{"compound": "ZnSiN2 (zinc silicon nitride)", "space_group": "P-6m2", "method": "rVV10", "mean atomic volume [Å³ per atom]": 12}
{"compound": "ZnKCO3F", "space_group": "P-6m2", "experimental value": "ZnKCO3F (P-6c2): volume 13.02 Å³/atom (293 K, diffraction)", "method": "DFT (r2SCAN)", "mean atomic volume [Å³ per atom]": 12}
{"compound": "cubic germanium telluride", "experimental value": "volume 27.27 Å³/atom (diffraction)", "method": "DFT (r2SCAN)", "mean atomic volume [Å³ per atom]": 27}
{"compound": "Ga2Al3N3As2", "space_group": "Cm", "method": "DFT-PBEsol", "mean atomic volume [Å³ per atom]": 15}
{"compound": "ordered NiGe0.25Si0.75", "space_group": "Pm", "system": "uniaxial strain ε = +1% along [100]", "method": "DFT (LDA)", "mean atomic volume [Å³ per atom]": 12}
{"compound": "BiIn7Au4", "space_group": "Amm2", "system": "(100) biaxial strain, ε = +0.8%", "method": "RPBE", "mean atomic volume [Å³ per atom]": 27}
{"compound": "Al2NP", "space_group": "R3m", "method": "DFT (LDA)", "mean atomic volume [Å³ per atom]": 15}
{"compound": "Ag4GeSe2S2", "space_group": "P-42_1m", "method": "DFT (LDA)", "mean atomic volume [Å³ per atom]": 21}
{"compound": "Ti2Mo2Si3Ge", "space_group": "Pm", "method": "PET-OMat-S (machine-learned potential)", "mean atomic volume [Å³ per atom]": 15}
{"compound": "PbSi", "space_group": "I-4m2", "method": "PET-MAD-S 1.6 (machine-learned potential)", "mean atomic volume [Å³ per atom]": 24}
{"compound": "Zn4GeSi3N8", "space_group": "P-4", "method": "MACE-MPA-0+D3(BJ) (machine-learned potential)", "mean atomic volume [Å³ per atom]": 11}
{"compound": "Cu4PtPdCo2", "space_group": "P4mm", "system": "(001) biaxial strain, ε = +0.75%", "method": "EAM (force field)", "mean atomic volume [Å³ per atom]": 12}
{"compound": "Hf2SrBaO6", "space_group": "P4/mmm", "method": "DFT (LDA)", "mean atomic volume [Å³ per atom]": 14}
{"compound": "NbAs (niobium arsenide)", "space_group": "P-6m2", "experimental value": "NbAs (I41md): volume 17.39 Å³/atom (diffraction)", "method": "DFT-PBE", "mean atomic volume [Å³ per atom]": 18}
{"compound": "Al2Nb3TiC2", "space_group": "P-3m1", "method": "PET-OMAD-S (machine-learned potential)", "mean atomic volume [Å³ per atom]": 14}
{"compound": "Ag23Gd6Ge", "space_group": "Fm-3m", "method": "PBE+U", "mean atomic volume [Å³ per atom]": 21}
{"compound": "Al4As3P", "space_group": "P3m1", "method": "SevenNet-l3i5+D3(BJ) (machine-learned potential)", "mean atomic volume [Å³ per atom]": 22}
{"compound": "HfLi8O6", "space_group": "R-3", "method": "PET-OMAD-S (machine-learned potential)", "mean atomic volume [Å³ per atom]": 9}
{"compound": "LiZnP (lithium zinc phosphide)", "space_group": "F-43m", "experimental value": "volume 16.08 Å³/atom (diffraction)", "method": "rSCAN", "mean atomic volume [Å³ per atom]": 15}
{"compound": "Ag5CuSn6", "space_group": "P-3m1", "system": "-0.5% biaxial strain in the (0001) plane", "method": "PBE+D3(BJ)", "mean atomic volume [Å³ per atom]": 22}
{"compound": "NaCl-type lithium hydride", "experimental value": "volume 8.45 Å³/atom (diffraction)", "method": "PET-MAD-S 1.6 (machine-learned potential)", "mean atomic volume [Å³ per atom]": 8}
{"compound": "MgTe3", "space_group": "P-42_1m", "system": "(001) biaxial strain, ε = -2%", "method": "DFT-PBEsol", "mean atomic volume [Å³ per atom]": 32}
{"compound": "β-tridymite SiO2", "space_group": "P63/mmc", "system": "+1.6% uniaxial strain along [0001]", "experimental value": "unstrained SiO2 (P63/mmc): volume 15.23 Å³/atom (diffraction)", "method": "Vashishta (force field)", "mean atomic volume [Å³ per atom]": 17}
{"compound": "ordered Si0.5Sn0.5", "space_group": "Pmm2", "method": "DFT-PBEsol", "mean atomic volume [Å³ per atom]": 27}